Computed values

At the HSE06 hybrid DFT level, orthorhombic calcium indate (Pnma, #62) shows a calculated E$_{g}$^dir of 3.53 eV and a calculated electronic band gap E$_{g}$ with SOC included of 3.53 eV. In experiments on it, the band gap is 3.2 eV (powder, approximate, RuO2-loaded photocatalyst) and the band gap is 3.88 eV (orthorhombic, powder, diffuse reflectance).